First-principles data

At the MACE-MPA-0 (machine-learned potential) level, the (1 0 0) facet of CaBe2Ge2-type LaNi₂As₂ (film 4.2 angstroms in thickness) shows a surface energy γ of 0.88 J/m2.

At the PBEsol level, the (0 0 1) facet of ZrTi₂N₃ (zirconium titanium nitride) (Immm) (film 9.3 angstroms in thickness) shows a vacuum work function of 3.45 eV.

At the r2SCAN+SOC level, the (0 1 0) facet of LiAuAsCl (Pmmn) (film 14.3 angstroms in thickness) shows a computed band gap Eg of 0.00 eV.

According to r2SCAN, a neutral Hf vacancy (site 2 of 2) in Hf6C5 (C2/m) (33-atom cell) has an electronic density of states near the Fermi level (within about 0.4 eV) of 0.254 states/eV per atom.

According to PBEsol, In₂Ga₂AlAs₃P₂ (Cm) has a mean interatomic distance between phosphorus and its 4 nearest neighbouring atoms of 2.433 Å and a mean interatomic distance between arsenic and its 4 nearest neighbouring atoms of 2.529 Å.

According to MACE-MPA-0 (machine-learned potential), W substituting for Zr in AlZr (P-6m2) (1 in 18) has a substitution energy of 1.04 eV.

According to PBE, the (112̄0) facet of Cd₂Zn₃S₅ (cadmium zinc sulfide) (R3m) (film 7.9 angstroms in thickness) has a surface energy γ of 0.30 J/m2.

According to PBE, ScB₂ (scandium boride) (Cmmm) has an electronic density of states near the Fermi level (within about 0.4 eV) of 0.298 states/eV per atom, a directionally averaged bare plasma frequency of 5.539 eV and a mean ρ0 × λ over crystal directions of 9.993 10⁻¹⁶ Ω m².

At the HSE06@PBE level, the (0 0 1) facet of low cristobalite (SiO₂) (film 5.3 angstroms in thickness) shows a CBM depth below vacuum of 3.80 eV. Measurements on SiO2 (amorphous) find an electron affinity of 0.9 eV (298 K).

At the r2SCAN+SOC level, the point defect Ni_Ag (site 1 of 3) in intermetallic Ag₃Cu₃Sn₂ (Pm) (with 16.7% nickel) shows an electronic density of states near the Fermi level (within about 0.4 eV) of 0.270 states/eV per atom.

At the PBE level, a slab cut parallel to the (101) plane of TiH₂ (titanium hydride) (around 8 angstroms thick, outermost hydrogen swapped out for chlorine) shows a computed band gap Eg of 0.00 eV.

At the optB88-vdW level, the (0 0 1) facet of rocksalt ZrN (Fm3̄m) (film 9.1 angstroms in thickness) shows an electronic density of states near the Fermi level (within about 0.2 eV) of 0.488 states/eV per atom.

According to PBE, the (1 0 0) facet of NbO₂ (niobium oxide) (C2/m) (film 18.5 angstroms in thickness) has a vacuum work function of 2.91 eV.

According to PBEsol, Ga6P5As (P3m1) has a cell parameter a of 3.870 Å and a lattice constant c of 18.96 Å.

According to GFN1-xTB (tight binding), TaW₃S₄Se₄ (P3m1) has an electronic density of states near the Fermi level (within about 0.4 eV) of 0.299 states/eV per atom.

At the rev-vdW-DF2 level, a 2D slab of α-MoO₃ (1L) shows a computed smallest valence-to-conduction band gap at the same k-point of 2.542 eV. When MoO3 (orthorhombic alpha-MoO3, Pnma) is measured, the smallest direct gap is 3.2 eV (nanostructure, diffuse reflectance spectroscopy).

According to HSE03, the (1 1 0) facet of chalcopyrite ZnSiAs₂ (film 5.9 angstroms in thickness) has a valence band maximum below the vacuum level of 5.50 eV.

According to PBEsol, the point defect Si_Ge (site 1 of 3) in PdPtGe (palladium platinum germanide) (P1) (1/9 substitution) has an electronic density of states near the Fermi level (within about 0.4 eV) of 0.221 states/eV per atom.

At the LAK level, intermetallic Li₈Cd₄SnPd₃ (Pm3̄m) shows an electronic density of states near the Fermi level (within about 0.4 eV) of 0.256 states/eV per atom.

According to LDA+SOC, a 2D slab of gamma-GaSe (1L) has a computed smallest valence-to-conduction band gap at the same k-point of 1.986 eV. Experiment gives GaSe (R3m) a band gap of 3.0 eV (film, doped, 2 layers, 77 K, Scanning tunnelling spectroscopy).

At the PBE+D3(BJ) level, the point defect Vac_P⁰ (next to 2 Al and 2 Ga) in Ga₄AlP₃As₂ (Cm) (30 atoms per supercell, pure elements as reference) (remark: doubtful: it includes the strain energy of another functional's geometry) shows an energy of formation of 3.92 eV.

According to r2SCAN+D3(BJ), the (112̄0) facet of Sr₂N (strontium nitride) (R3̄m) (film 9.5 angstroms in thickness) has a vacuum work function of 2.19 eV.

According to PBE, the (112̄0) facet of In₄NP₂As (R3m) (film 8.2 angstroms in thickness) has a mean nearest-neighbour distance of 2.412 Å, a film thickness (nucleus to nucleus) of 7.203 Å and a minimum distance between any two atoms of 2.101 Å.

At the r2SCAN level, the point defect Hᵢ⁰ in HfSnS₄ (hafnium tin sulfide) (Imma) (periodic cell with 24 atoms) shows a maximum host-atom displacement of 0.203 Å.

According to revPBE, NbMoS₄ (niobium molybdenum sulfide) (P6̄m2) (at a (0001) biaxial strain of +3%) has an electronic density of states near the Fermi level (within about 0.4 eV) of 0.376 states/eV per atom.

According to r2SCAN, B substituting for C (site 1 of 4) in Hf6ZrC4N3 (R3m) (25% B) has an electronic density of states near the Fermi level (within about 0.4 eV) of 0.236 states/eV per atom.

At the LDA level, InAl₃AsSb₃ (R3m) shows an elastic constant C33 of 111.8 GPa, an elastic constant C44 of 26.86 GPa, a νH of 0.275 and a hardness (Vickers, empirical estimate) of 4.492 GPa.

At the PET-OMAD-S (machine-learned potential) level, Hf₃TiC₂N₂ (P4mm) shows a cell volume per atom of 11.4 Å^3/atom.

At the revPBE+D3(BJ) level, the (1 1 0) facet of zincblende InN (film 8.8 angstroms in thickness) shows a computed band gap Eg of 0.52 eV. Experimentally, bulk InN (zincblende, F-43m) has a band gap of 0.61 eV (direct).

According to PET-OMat-S (machine-learned potential), the (111) surface of VPt3 (Pm-3m) (6.8 Å film) has a surface energy γ of 1.63 J/m2.

According to PBE, BaSn3 (P63/mmc) has an electronic density of states near the Fermi level (within about 0.4 eV) of 0.451 states/eV per atom.

At the PBE level, the (112̄0) facet of HfZrCN (R3m) (film 8.1 angstroms in thickness) shows a vacuum work function of 3.09 eV.